DFT results

Formula & Symmetry & System & Theory & Remark & Result & experiment \\
\hline
4H-Ge & No. 194 & - & TPSS & without LO-TO splitting & highest Γ-point phonon frequency 282 cm-1 & Ge (diamond, Fd-3m): highest zone-centre phonon = 300.7 cm⁻¹ (single crystal, 298 K, Raman scattering) \\
W3MoSe5Te3 & No. 156 & sheared by +4.5% between the [11-20] and [0001] axes & rev-vdW-DF2 & - & mean nearest-neighbour distance 2.608 Å; shortest center-to-vertex distance in the W coordination polyhedron 2.560 Å; longest W bond length in the first coordination shell 2.718 Å & - \\
Sb2Te3 & No. 166 & under biaxial strain of -2% in the (0001) plane & optB88-vdW & without LO-TO splitting & highest Γ-point phonon frequency 164 cm-1 & unstrained Sb2Te3 (rhombohedral layered tetradymite type, R-3m): highest zone-centre phonon = 165.3 cm⁻¹ (single crystal, 300 K, Raman spectroscopy) \\
CaPbSn2O6 & No. 25 & - & PBEsol & - & electron band mass 0.26 m_e & - \\
Ga7AlN8 & P3m1 & -1% biaxial strain in the (0001) plane & MACE-MPA-0 (machine-learned potential) & - & strain energy Es 2.901 meV atom⁻¹; direction-averaged in-plane stress σip (positive for tension) -4.081 GPa & - \\
TiNi6Ge3Si3 & No. 187 & - & PET-OMat-S (machine-learned potential) & - & bulk modulus B 157 GPa & - \\
RuMn3Te8 & R-3 & - & PBEsol & doubtful & heat of formation -0.14 eV per atom & - \\
Ga4N3Cl3 & - & 2D form, +2% uniaxial strain along the shortest lattice vector, other dimensions fixed & PET-OMat-S+D3(BJ) (machine-learned potential) & - & strain energy Es 4.579 meV atom⁻¹; uniaxial stress as force per unit width (positive for tension) 2.674 N/m & - \\
SnGeSe2 & No. 26 & - & SCAN & - & theoretical minimum direct band gap 1.099 eV & - \\
Ru9Pt & P-6m2 & - & PBE & - & density of states within about 0.2 eV of the Fermi energy 0.862 states/eV per atom & - \\
InSbSe2Te & No. 160 & - & PBE+D3(BJ) & doubtful & harmonic average of the effective mass of holes over crystal directions 0.297 m_e & - \\
TiBiCo2O6 & R3 & - & PBEsol & - & maximum atom-resolved spin moment 2.326 μ_B & - \\
Cu2InGaO4 & P-3m1 & - & PBE & - & arithmetic mean of the Voigt and Reuss shear moduli 41.63 GPa; Hill Young's modulus EH 112.9 GPa; stiffness matrix element C11 171.6 GPa; stiffness matrix element C12 78.19 GPa; stiffness matrix element C13 94.98 GPa & - \\
SnGe & No. 194 & - & LDA & without LO-TO splitting & highest Γ-point phonon frequency 138 cm-1 & - \\
NbSiC2 & P63mc & - & PET-OMAD-S (machine-learned potential) & without LO-TO splitting & highest Γ-point phonon frequency 717 cm-1 & - \\
ZnSnO3 & No. 12 & +2.4% uniaxial strain parallel to [010] & rigid-ion Morse (force field) & - & volume 12.2 Å³ per atom & - \\